DFT results

Ag3BrI2 (P-3m1) / GGA-PBE / V/N: 28 Å³/atom
Ca2O6SnTi (Fm-3m, No. 225) / GGA-PBEsol / calculated density: 4.669 g/cm^3 / avg. NN distance r_NN: 2.103 Å / length of lattice vector a: 7.871 Å / average distance from the Ca site to its 12 nearest neighbors: 2.783 Å
Ge2Pt6Si (P-6, No. 174) / MACE-MPA-0 (machine-learned potential) / V/N: 15 Å³/atom
CoFeNi2 (Pmmm, No. 47), at the lattice parameters of FeCoPt2 / revPBE / mean density of states in a window of roughly ±0.2 eV centred on E_F: 0.965 states/eV per atom / average electron speed at the Fermi level: 2.704 10⁵ m/s / spin polarisation near the Fermi level: -65.36 % / maximum local spin moment: 3.000 Bohr magnetons
CoCs2O4Si (Cmc21, No. 36), FM spin arrangement / LAK / maximum local spin moment: 2.618 Bohr magnetons
GaSb (F-43m, No. 216), at the lattice parameters of InSb / TPSS / calculated electronic band gap: 0.0 eV; vs experimental value: unstrained GaSb (cubic, F-43m): band gap 0.72 eV (300 K)
ordered In0.25Ga0.75Te (P3m1, No. 156) / GW (G0W0@PBEsol) (remark: doubtful: the step to a band edge, which was taken from another method's bands, may not hold here) / calculated lowest direct bandgap: 0.880 eV
B5NP2As2 (R3m) / GFN1-xTB (tight binding) / V/N: 11 Å³/atom
Al2GaN3 (P63mc, No. 186), +3.6% shear, axes [1-100] and [0001] / revPBE+D3(BJ) / hole effective mass (harmonic mean over directions): 0.773 m_0
AgAlF6Mn (P42nm, No. 102) / PBE+U / magnetization M: 0.6 μ_B/atom
Fe3MgSe4 (P-4m2, No. 115), AFM stacking of FM (110) layers / HSE06 hybrid DFT / magnetization M: 0.0 μ_B/atom
Hf3TiN4 (R-3m), +1% biaxial strain in the (0001) plane / r2SCAN meta-GGA / mean density of states in a window of roughly ±0.2 eV centred on E_F: 0.314 states/eV per atom / strain energy E_s: 3.211 meV per atom / mean in-plane normal stress in the tension-positive convention: 4.806 GPa
tetragonal SrHfO3 (I4/mcm) / GGA-PBEsol / V/N: 13 Å³/atom
Se2TaTe2W (P3m1, No. 156) / r2SCAN meta-GGA (remark: doubtful: it includes the strain energy of another functional's geometry) / formation energy from the elements: -0.5 eV per atom
HgPbSTe (R3m, No. 160) / rSCAN / calculated electronic band gap: 0.4 eV
ordered In0.5Al0.5Sb (R3m, No. 160) / GGA-PBEsol / longitudinal wave velocity of the polycrystalline aggregate: 4.007 km s⁻¹ / transverse acoustic velocity v_T in polycrystalline form: 2.210 km s⁻¹ / elastic Debye temperature θ_D: 231.3 K
TaW (Cmmm, No. 65) / WC / mean density of states in a window of roughly ±0.2 eV centred on E_F: 0.710 states/eV per atom / average electron speed at the Fermi level: 6.665 10⁵ m/s
half-Heusler LiMgP, +0.5% [110] uniaxial strain / GGA-PBEsol / V/N: 18 Å³/atom
GeSiW (P3212, No. 153), +0.75% [0001] uniaxial strain / r2SCAN+D3(BJ)-ATM / V/N: 14 Å³/atom
zircon (O4SiZr), -4.5% [110] uniaxial strain / PBE0@PBE / calculated lowest direct bandgap: 7.759 eV
NbO6Sr2Zr (P4/mmm, No. 123) / r2SCAN meta-GGA / DOS(E_F): 0.264 states/eV per atom
CuInSe (Pma2, No. 28) / rVV10 / V/N: 25 Å³/atom; vs experimental value: CuInSe (F-43m): volume 16.16 Å³/atom (diffraction)
SnSiO4 (P2), +2.4% biaxial strain in the (010) plane, other dimensions held / r2SCAN meta-GGA / calculated electronic band gap: 2.7 eV
tetragonal InTe / GGA-PBE / V/N: 33 Å³/atom; vs experimental value: InTe (Fm-3m): volume 29.22 Å³/atom (diffraction)